DFT results

compound  symmetry  system  functional  result  expt.
tetragonal Sr2Ir2AlSi  P4mm, #99  -  DFT (r2SCAN)  atomic volume 23.7 Å^3/atom  -
trigonal SrPbSO6  P312, #149  lattice parameters set to SrGeSO6 values  DFT (r2SCAN)  mean NN distance 1.780 Å; average distance from the Pb site to its 6 nearest neighbors 2.055 Å  -
orthorhombic Pd2B  Pnnm, #58  uniaxially strained by +2% along [001]  PET-OMat-S (machine-learned potential)  atomic volume 13.0 Å^3/atom  unstrained Pd2B (Pnnm): volume 12.47 Å³/atom (diffraction)
tetragonal Na2HgSiSe4  I-42m, #121  -  vdW-DF3-opt2  E_form -0.61 eV per atom  -
TlGaCl3F3  P1  -  PET-MAD-S 1.6 (machine-learned potential)  K0 26 GPa  -
rhombohedral Sn2SeS3  R-3m, #166  -  hybrid DFT (HSE06)  calculated electronic band gap 1.63 eV  -
NaSc2BiO6  R3  at 16 GPa  revPBE0+SOC  calculated lowest direct band-gap energy E_dir 4.691 eV  -
orthorhombic BeCdO2  Pmn2_1, #31  -  DFT (r2SCAN)  frequency of the lowest Γ-point optical mode (negative values denote imaginary frequencies) 71.96 cm⁻¹; mean electronic dielectric constant ε∞ 4.407; direction-averaged n(0) 2.099  -